First-principles data

crystal, space group, system, experiment, theory, remark, result
ordered Ga0.75Al0.25P0.75Sb0.25, No. 38, "Sb_Al[0] defect, 32-atom cell, from the pure elements", -, DFT (PBEsol), -, formation energy 2.53 eV
PdZrAs2, No. 129, -, -, r2SCAN+D3(BJ), -, density of states within about 0.2 eV of the Fermi level 0.555 states/eV per atom
MnCr3Al4B4, Cm, -, -, HSE06 hybrid DFT, -, volume 11.1 Å³ per atom
CaCoSi, P4/nmm, "(100) surface, 9.7 Å film", -, HSE06 hybrid DFT, -, computed band gap 0.00 eV
KCu2TaSe4, No. 6, "Ta_Cu[0] defect (site 2 of 2), 32-atom cell", -, r2SCAN meta-GGA, -, mean outward shift of the defect site's first shell of neighbours 0.051 Å; largest shift of a host atom 0.145 Å
LaAg2Zn2, No. 139, "(100) slab, 4.3 Å film", -, r2SCAN+SOC, -, surface energy 1.00 J/m²
Sr5Mg, No. 155, "(10-10) slab, 8.1 Å film", -, vdW-DF-C09, doubtful: it includes the strain energy of another functional's geometry, surface energy 0.62 J/m²
K2CdGeSe4, No. 82, "(100) slab, 3.8 Å film", -, r2SCAN meta-GGA, -, computed band gap 1.90 eV
Ba3SnS4, No. 25, "V_S[0] defect (next to 5 Ba and 1 Sn), 32-atom cell, from the pure elements", -, r2SCAN meta-GGA, -, formation energy 3.97 eV
Hf2VS4Te2, -, sheet, -, HSE06 hybrid DFT, -, largest spin moment on one atom 1.754 μB
ordered PbSe0.5Te0.5, No. 31, "(100) slab, 11.4 Å film", "bulk PbSe0.5Te0.5 (alloy, Fm-3m): band gap 0.3 eV (300 K, optical gap)", HSE06 hybrid DFT, -, computed band gap 0.99 eV
rutile germanium(IV) oxide, -, "Mo_Ge defect, 1 in 8", -, HSE06 hybrid DFT, doubtful: two programs disagree under PBEsol, largest spin moment on one atom 1.224 μB
MnPtCuAl, -, "(110) film, about 11 Å thick", -, DFT (PBEsol), -, lattice constant a 4.239 Å; lattice constant b 5.995 Å; mean distance to the nearest neighbour 2.554 Å; height between the outermost atoms 8.707 Å
CaMg4Sn3, No. 123, "V_Mg[0] defect, 32-atom cell, from the pure elements", -, rev-vdW-DF2, doubtful: it includes the strain energy of another functional's geometry, formation energy 0.47 eV
Ga2Ge2O7, C2/m, "(010) surface, 8.5 Å film", -, DFT (PBEsol), -, ionization potential 7.91 eV
V5Mo, No. 65, "(100) slab, 6.3 Å film", -, r2SCAN meta-GGA, -, computed band gap 0.00 eV
Ag5SnSe6, No. 12, -, -, DFT (PBEsol), -, density of states within about 0.4 eV of the Fermi level 0.422 states/eV per atom; shear modulus (Hill average) 20.42 GPa; Young's modulus (Hill average) 55.39 GPa; Poisson's ratio (Hill average) 0.356; longitudinal speed of sound in a polycrystal 3.472 km/s; transverse speed of sound in a polycrystal 1.642 km/s
LaY5Sb6, No. 12, -, -, r2SCAN meta-GGA, -, volume 30.8 Å³ per atom
Ag2ZrCl6, No. 148, "(0001) slab, 11.7 Å film", -, DFT (PBEsol), -, ionization potential 6.72 eV
RhPt, No. 129, -, -, r2SCAN meta-GGA, -, lattice constant a 2.729 Å; lattice constant c 7.793 Å; density 17.05 g/cm³; mean distance to the nearest neighbour 2.686 Å; shortest distance between two atoms 2.642 Å
KSnFI2, P21/m, "sheet, 2 layers", -, r2SCAN+rVV10, doubtful, mean electron effective mass 0.55 electron masses
KGaSb4, No. 62, "V_K[0] defect, 48-atom cell", -, DFT (PBEsol), -, computed gap between filled and empty levels 0.000 eV
BaCu4P2, No. 12, "(110) slab, 3.8 Å film", -, r2SCAN meta-GGA, -, density of states within about 0.2 eV of the Fermi level 0.237 states/eV per atom
CoTeI, -, "neutral Te-on-I antisite in a sheet, 36-atom cell", -, WC, doubtful, net spin moment of the cell 0.018 μB; largest spin moment on one atom 0.006 μB